[r²SCAN+U] Cu11Mn13O32 (C2/m): shear modulus = 55 GPa, Young's modulus = 149 GPa
[r²SCAN+U] triclinic Cu₄Mo₅O₁₇ (No. 2): shear modulus = 29 GPa, Young's modulus = 78 GPa
[DFT (r2SCAN)] cubic HfV₂O₇ (No. 205): shear modulus = 34 GPa, Young's modulus = 89 GPa [experimental value: HfV2O7 (Pa-3): Young's modulus = 73 GPa (film, nanoindentation)]
[DFT (r2SCAN)] tetragonal ScCu₆Si₂ (No. 123): shear modulus = 47 GPa, Young's modulus = 127 GPa
[r²SCAN+rVV10] B1 YSb: shear modulus = 41 GPa, Young's modulus = 102 GPa
[r²SCAN+rVV10] Ba2Pd2Sn (Immm): shear modulus = 21 GPa, Young's modulus = 56 GPa
[r²SCAN+rVV10] trigonal ScHf₂N₃ (No. 164): shear modulus = 187 GPa, Young's modulus = 452 GPa
[r²SCAN+U] monoclinic FeTi₂O₂(PO₄)₂ (No. 14): shear modulus = 47 GPa, Young's modulus = 122 GPa
[DFT (r2SCAN)] ε-Fe2N-type W₂C: shear modulus = 175 GPa, Young's modulus = 451 GPa [experimental value: Young's modulus = 444 GPa (polycrystal, extrapolated to zero porosity from the density dependence)]
[DFT (r2SCAN)] orthorhombic Ta₂Au (No. 69): shear modulus = 61 GPa, Young's modulus = 167 GPa
[DFT (r2SCAN)] CsCl-type MgRh: shear modulus = 66 GPa, Young's modulus = 170 GPa
[DFT (r2SCAN)] trigonal RbInW₂O₈ (No. 164): shear modulus = 18 GPa, Young's modulus = 46 GPa